DFT results

| Formula | Space group | Functional | Result | measured |
|---|---|---|---|---|
| TiPd3 | P6_3/mmc, #194 | r²SCAN | mean atomic volume 14.8 Å^3/atom | TiPd3 (Pm-3m): volume = 13.94 Å³/atom (diffraction) |
| Hg2TaOF5 | P1, #1 | G₀W₀@r2SCAN, before the exciton | theoretical fundamental gap from G0W0 without electron–hole interaction 5.51 eV | - |